When monoclinic TlTiSe2 in C2/c, No. 15 is calculated with PBEsol+DMFT, the largest lasting magnetic moment of any d shell in the paramagnetic regime is 0.672 μB, the largest unscreened (instantaneous) d-shell local moment is 1.573 μB and the quasiparticle mass enhancement factor m*/m_b is 2.072. When rhombohedral GaAl4P2As3 in R3m, No. 160 (strained +3.6% in shear between [11-20] and [0001]) is calculated with HSE06, the ⟨d_NN⟩ is 2.400 Å, the distance from phosphorus to the closest atom in its first coordination shell is 2.369 Å and the maximum distance from P to its first-shell neighbors is 2.412 Å. When orthorhombic germanium tetrahydride in P212121, No. 19 is calculated with LDA, the lowest photon energy hν with α ≥ 10 μm⁻¹ is 5.950 eV, the R at 589 nm is 7.663 %, the n(589 nm) is 1.766, the extinction coefficient at 589 nm is 0.000, the n(193 nm) is 2.979 and the extinction coefficient at 193 nm is 1.059. When tetragonal Cd2PbSiP4 in I-42m, No. 121 (same cell size and shape as Cd2PbSiAs4) is calculated with PBEsol, the electronic density of states near the Fermi level (within about 0.2 eV) is 0.238 states/eV per atom. We ran r2SCAN on tetragonal Ag2CoSnS4 in I-4, No. 82 ((001) plane strained biaxially by +0.5%) and found that its maximum local spin moment is 2.353 μB, its strain energy E_s is 0.173 meV/atom and its average in-plane normal stress (+ tensile, − compressive) is 0.248 GPa. We ran BEEF-vdW on Ta in Im-3m (+3.38% shear strain between [001] and [110]) and found that its electronic density of states near the Fermi level (within about 0.2 eV) is 1.406 states/eV per atom, its avg. Fermi velocity v_F is 5.643 10⁵ m/s, its strain energy E_s is 4.725 meV/atom and its shear stress τ is 2.536 GPa. When tetragonal CdPb4S5 in I4/mmm, No. 139 (uniaxial [100] strain of +1%) is calculated with HSE06, the theoretical band gap is 1.2 eV. When triclinic La4InGa3O12 in P-1, No. 2 is calculated with PBEsol, the formation energy is -2.7 eV/atom. When rhombohedral selenium in R-3, No. 148 (under an applied pressure of 1.5 GPa) is calculated with r²SCAN+D3(BJ), the electron band mass is 0.33 m_e. We ran MEAM (force field) on MnNi4 in I4/m and found that its Hill-averaged shear modulus G_H is 75.39 GPa, its Young's modulus E in the Hill approximation is 199.0 GPa, its elastic modulus C11 is 266.9 GPa, its elastic modulus C12 is 134.6 GPa, its elastic modulus C13 is 151.5 GPa and its elastic modulus C33 is 245.7 GPa. When MnNi4 (alloy, Fm-3m) is measured, the Young's modulus is 191 GPa (nanoindentation). When monoclinic CoRuP2 in P21/m, No. 11 (uniaxial [010] strain of +0.5%) is calculated with PBEsol, the electronic density of states near the Fermi level (within about 0.2 eV) is 0.376 states/eV per atom. We ran r2SCAN on orthorhombic SrPbSnO4 in Cmcm, No. 63 and found that its mean atomic volume is 15 Å3/atom. We ran r2SCAN on orthorhombic AlB3N4 in Imm2, No. 44 and found that its theoretical band gap is 2.9 eV. We ran HSE06 on ZrTi5C4 in P3m1 and found that its mean atomic volume is 13 Å3/atom. When monoclinic CoCu in C2, No. 5 is calculated with WC, the formation energy is 0.2 eV/atom. We ran r²SCAN+rVV10 on WNi2 in C2/m and found that its electronic density of states near the Fermi level (within about 0.2 eV) is 0.808 states/eV per atom.